Within DFT-PBEsol, a neutral Mn-on-Si antisite in Mn2FeSi (space group Fm-3m) (32-atom cell) (remark: not the ground state; doubtful) is found to have a D(E) averaged from about 0.4 eV below to about 0.4 eV above EF of 0.987 states/eV per atom, a DOS spin polarization near EF of 11.45 %, a total spin magnetic moment of the cell of 16.69 μ_B and a largest local magnetic moment (spin contribution) of 2.067 μ_B.

In3AlSc2N6 (space group C2/m, no. 12) was studied in PET-MAD-S 1.6 (machine-learned potential), where its VRH shear modulus G equals 121.2 GPa, its Hill-averaged Young's modulus equals 304.3 GPa, its polycrystalline Poisson's ratio ν (Hill average) equals 0.255, its longitudinal wave velocity of the polycrystalline aggregate equals 7.469 km s⁻¹, its polycrystalline shear wave velocity equals 4.282 km s⁻¹ and its θD from elastic constants equals 629.0 K.

Within DFT-PBEsol, V_Ga⁰ in Ga2InScO6 (space group P-3m1, no. 164) (30-atom supercell, elemental reference states) is found to have an energy of formation of 9.55 eV.

Within PET-OMat-S+D3(BJ) (machine-learned potential), AlGa4P4As (space group Cm, no. 8) is found to have a VRH shear modulus G of 47.68 GPa, a Hill-averaged Young's modulus of 119.2 GPa, a polycrystalline Poisson's ratio ν (Hill average) of 0.250, a Vickers hardness (empirical model) of 7.199 GPa, a longitudinal wave velocity of the polycrystalline aggregate of 5.942 km s⁻¹ and a polycrystalline shear wave velocity of 3.430 km s⁻¹.

Ta3Hf2C5(010) surface (space group Immm, no. 71) (thickness t = 4.5 Å) was studied in WC (remark: doubtful: it includes the strain energy of another functional's geometry), where its E_surf equals 2.13 J m⁻².

Sb_Se (site 4 of 4) in SnSSe (space group Cm, no. 8) (1/8 substitution) was studied in PBE+D3(BJ), where its a-axis length equals 23.89 Å, its lattice constant b equals 3.765 Å, its cell parameter along the c axis equals 6.617 Å and its ΔV/V (per-atom volumes) equals -0.723 %.

rock-salt ZrN (space group Fm-3m, no. 225) was studied in DFT-r2SCAN, where its D(E) averaged from about 0.4 eV below to about 0.4 eV above EF equals 0.322 states/eV per atom, its VRH shear modulus G equals 159.2 GPa, its Hill-averaged Young's modulus equals 397.8 GPa, its elastic stiffness constant C11 equals 566.7 GPa, its elastic stiffness constant C12 equals 112.9 GPa and its elastic stiffness constant C44 equals 125.2 GPa. Measurements on it find a shear modulus of 153 GPa (rock salt, average shear modulus), a Young's modulus of 510 GPa (fcc), a C11 of 471 GPa (rock salt), a C12 of 88 GPa (295 K, neutron scattering) and a C44 of 138 GPa (295 K, neutron scattering).

The (010) surface of Mg4Se3Te (space group Cm) (8.6 Å film) was studied in DFT-PBEsol, where its E_surf equals 0.40 J m⁻².

Within DFT-PBE, CoFeCr4B4 (space group P4/m, no. 83) is found to have an enthalpy of formation of -0.40 eV atom⁻¹.

Within DFT-PBE, CsO3Cl(100) surface (space group Pmn21, no. 31) (thickness t = 6.6 Å) is found to have an ionization potential (IP) of 6.32 eV.

Ag_Zn in ZnMg2O3 (space group P-3m1, no. 164) (1/4 substitution) was studied in DFT-HSE06, where its calculated width of the largest electronic gap close to EF equals 2.617 eV, its calculated gap between the highest occupied and lowest unoccupied levels equals 0.000 eV, its total spin magnetic moment of the cell equals 1 μ_B and its largest local magnetic moment (spin contribution) equals 0.408 μ_B.

Within rev-vdW-DF2, Lu substituting for Y in YAl2 (space group Fd-3m) (1 in 8) (remark: doubtful) is found to have a D(E) averaged from about 0.4 eV below to about 0.4 eV above EF of 0.496 states/eV per atom.

GaBAl6N8 (space group Pm, no. 6) was studied in HSE06@PBE, where its calculated band gap equals 5.14 eV.

wurtzite BN(11-20) surface (thickness t = 6.4 Å) was studied in SevenNet-l3i5 (machine-learned potential), where its E_surf equals 2.02 J m⁻².

Within rev-vdW-DF2, Ge5C3(010) surface (space group Cm, no. 8) (thickness t = 5.0 Å) (remark: doubtful: it includes the strain energy of another functional's geometry) is found to have an E_surf of 0.42 J m⁻².

Within DFT-r2SCAN, GaAlBeO4 (space group P21/m, no. 11) is found to have an average volume per atom of 10.8 A^3/atom.

Within vdW-DF-cx, CaKCO3F(11-20) surface (space group P-6m2, no. 187) (thickness t = 12.9 Å) is found to have an E_surf of 0.64 J m⁻².

Sb_Te (site 1 of 4) in MoWTe4 (space group P21/m, no. 11) (12.5% Sb-doped) was studied in PBE+D3(BJ), where its a-axis length equals 6.377 Å, its lattice constant b equals 3.457 Å, its cell parameter along the c axis equals 13.08 Å, its average distance from the impurity site to the 3 nearest atoms equals 2.829 Å and its ΔV/V (per-atom volumes) equals -1.193 %.

Sn3SiGe4 (space group P-43m) was studied in PW91 (remark: doubtful: it includes the strain energy of another functional's geometry), where its ΔE_mix vs. F-43m SnGe and F-43m SiGe equals 31.51 meV atom⁻¹.

jadeite (AlNaSi2O6) was studied in MACE-MPA-0 (machine-learned potential), where its enthalpy of formation equals -2.90 eV atom⁻¹. Experimentally, it has a formation enthalpy of -719.87 kcal/mol (jadeite, 298 K).

Within DFT (LDA), NiZr2P(010) surface (space group P21/m, no. 11) (thickness t = 3.6 Å) is found to have a D(E) averaged from about 0.2 eV below to about 0.2 eV above EF of 1.251 states/eV per atom.

zinc-blende AlP (space group F-43m) was studied in DFT-PBEsol, where its VRH shear modulus G equals 45.83 GPa, its Hill-averaged Young's modulus equals 117.0 GPa, its elastic stiffness constant C44 equals 59.72 GPa, its maximum phonon frequency at Γ (simulation cell) equals 433.9 cm^-1, its polycrystalline shear wave velocity equals 4.416 km s⁻¹ and its θD from elastic constants equals 535.2 K. Experiment gives AlP (F-43m) a Debye temperature of 687 K (300 K).

InSb was studied in PBE+D3(BJ) (remark: doubtful: the k-mesh, or the interpolation on it, may be too coarse), where its longitudinal wave velocity of the polycrystalline aggregate equals 3.375 km s⁻¹, its polycrystalline shear wave velocity equals 1.606 km s⁻¹ and its θD from elastic constants equals 163.6 K. Measurements on it find a longitudinal speed of sound of 3.4 km/s, a transverse speed of sound of 1.91 km/s (293 K) and a Debye temperature of 200 K (zincblende, 0 K).

Within r2SCAN+rVV10, V_W⁰ in MoWS4 (space group P-6m2, no. 187) (24-atom supercell, elemental reference states) (remark: doubtful: it includes the strain energy of another functional's geometry) is found to have an energy of formation of 6.53 eV.